Compound, Symmetry, Case, Theory, Remark, Result, experiment
SrCuSF, P4/nmm, -2.4% uniaxial strain along [001], M08-SO, -, computed smallest direct gap 5.434 eV; median energy of the optical transitions 10.59 eV, unstrained SrCuSF (P4/nmm): band gap = 3.1 eV
americium(II) bromide, "P2_1/c, #14", -, HSE06, -, magnetic moment 2.33 μB/atom, -
Na2CaHfTe4, P2/m, -1% biaxial strain in the (010) plane, DD-PBE0, -, computed smallest direct gap 0.996 eV, -
hexagonal diamond elemental silicon, -, (11-20) plane strained biaxially by -3.6%, r²SCAN, -, volume 19.1 Å³/atom, "unstrained Si (Fd-3m): volume = 20.02 Å³/atom (300 K, diffraction)"
BeCaFeO6Sr, "F-43m, #216", -, PBEsol, -, magnetic moment 0.40 μB/atom, -
Co4Ge3Ti, "I4/mmm, #139", (001) plane strained biaxially by +2.4%, PBEsol, -, magnetic moment 0.33 μB/atom, -
Al3Cu3Ir, "R3m, #160", -, SevenNet-l3i5 (machine-learned potential), -, volume 13.7 Å³/atom, -
Cs2Pt4S5Se, "Cm, #8", -, HSE06, -, formation energy -0.85 eV/atom, -
Cu2MgO6Zn3, "P31m, #157", -, PBEsol, -, magnetic moment 0.16 μB/atom, -
Al3NbRu3Ti, "Pmm2, #25", -, LDA, doubtful: it includes the strain energy of another functional's geometry, formation energy -0.38 eV/atom, -
In2O7Ti2, "C2/m, #12", (001) plane strained biaxially by +1%, vdW-DF, -, "energy relative to the unstrained cell 1.502 meV/atom; mean in-plane stress, positive in tension 1.621 GPa", -
As3KMg4, "R-3m, #166", -, MS2, doubtful, electron effective mass 0.17 m_e, -
Ca2I6Pb, "P-31m, #162", -, LDA, -, volume 37.7 Å³/atom, -
Sc6TaZr, "Pmm2, #25", -, PBEsol, -, volume 22.1 Å³/atom, -
F6FeRb, "R-3, #148", -, HSE06, -, magnetic moment 0.38 μB/atom, -
AgLaZn2, "Fm-3m, #225", -, PBEsol, -, density of states within about 0.2 eV of the Fermi level 0.394 states/eV per atom; mean Fermi velocity 4.822 10⁵ m/s, -